Computed values

| formula | symmetry | system | method | remark | result | measured |
|---|---|---|---|---|---|---|
| La3FeSb | P4mm | - | HSE06 | - | formation energy per atom -0.3 eV/atom | - |
| GeMoTe3 | R-3, No. 148 | - | r2SCAN | doubtful: it includes the strain energy of another functional's geometry | formation energy per atom -0.1 eV/atom | - |
| ScYO3 | P21/m | - | HSE06 | - | calculated minimum direct energy gap 4.884 eV | - |
| W2RuN3 | Cm, No. 8 | - | mBEEF | - | calculated band gap Eg 0.0 eV | - |
| tetragonal SrHfO3 | I4/mcm | +3% biaxial strain in the (001) plane, other dimensions held | PET-OMAD-S+D3(BJ) (machine-learned potential) | - | energy relative to the unstrained structure 24.80 meV atom⁻¹; mean biaxial stress (tension positive) 9.437 GPa | - |
| Al2B3N5 | Imm2, No. 44 | +2% biaxial strain in the (001) plane | r2SCAN | - | longest Al bond length in the first coordination shell 1.880 angstrom; ε⊥ (normal to the (001) plane) -1.377 % | - |
| macedonite (lead titanium oxide) | - | +2.25% shear strain between [001] and [100] | r2SCAN | without LO-TO splitting | highest optical phonon frequency at Γ 741 cm⁻¹ | unstrained PbTiO3 (tetragonal, P4mm): highest zone-centre phonon = 794 cm⁻¹ (single crystal, A1(LO3) mode, Raman) |
| PtTa | P4/mmm, No. 123 | - | LDA | without LO-TO splitting | highest optical phonon frequency at Γ 166 cm⁻¹ | - |
| V3C2N | Immm, No. 71 | +0.5% biaxial strain in the (001) plane | PBEsol | - | density of states within about 0.2 eV of the Fermi energy 0.615 states/eV per atom; energy relative to the unstrained structure 0.887 meV atom⁻¹; mean biaxial stress (tension positive) 3.328 GPa | - |
| SnGe2Sb2Te6 | R3m, No. 160 | at 6 GPa | r²SCAN+rVV10 | - | density of states within about 0.4 eV of the Fermi energy 0.249 states/eV per atom | - |
| titanium orthosilicate | Pnc2, No. 30 | - | PBEsol | - | atomic volume 9 Å^3/atom | - |
| AgBr3 | R-3m | - | r2SCAN | - | formation energy per atom -0.4 eV/atom | - |
| SrCu | R-3m | - | PBEsol | - | intrinsic resistivity at 300 K 12 uOhm cm | - |
| Cd2Hg3S5 | R3m | - | PBEsol+D3(BJ) | - | atomic volume 25 Å^3/atom | - |
| ZrNi5 | Cmmm | +1.6% uniaxial strain along [010], other dimensions held | r2SCAN | - | mean distance to the closest neighbouring atom 2.504 angstrom; minimum distance from Zr to its nearest neighbors 2.596 angstrom; longest Zr bond length in the first coordination shell 2.653 angstrom | - |
| CaSr2Sb2 | Cmc21, No. 36 | - | DD-r²SCANH | - | calculated minimum direct energy gap 2.211 eV | - |
| Al2Ru7 | P-3m1, No. 164 | on the lattice of Fe7Al2 | r2SCAN | doubtful | lowest optical phonon frequency at Γ (imaginary shown as negative) 110.6 cm⁻¹ | - |
| Ag2SI4 | I4/m, No. 87 | - | PBEsol | - | formation energy per atom -0.2 eV/atom | - |
| MgBa2S2Br2 | I4/mmm, No. 139 | +2% biaxial strain in the (100) plane, other dimensions held | r2SCAN | - | energy relative to the unstrained structure 6.249 meV atom⁻¹; mean biaxial stress (tension positive) 1.608 GPa | - |
| zinc-blende aluminium arsenide | F-43m, No. 216 | +4.5% shear strain between [001] and [110] | PBEsol | without LO-TO splitting | highest optical phonon frequency at Γ 357 cm⁻¹ | unstrained AlAs (zinc blende, F-43m): highest zone-centre phonon = 363 cm⁻¹ (Raman) |
| SrMgSeTe | R3m | - | PBEsol | - | atomic volume 28 Å^3/atom | - |
| copper germanium telluride | Imm2, No. 44 | +2% biaxial strain in the (010) plane, other dimensions held | HSE06 | - | calculated band gap Eg 0.0 eV | - |
| Zn2Ag3La | P6/mmm, No. 191 | - | PBEsol | - | intrinsic resistivity at 300 K 28 uOhm cm | - |
| Bi2NiIn2Ag | F222, No. 22 | - | HSE06 | - | density of states within about 0.4 eV of the Fermi energy 0.381 states/eV per atom | - |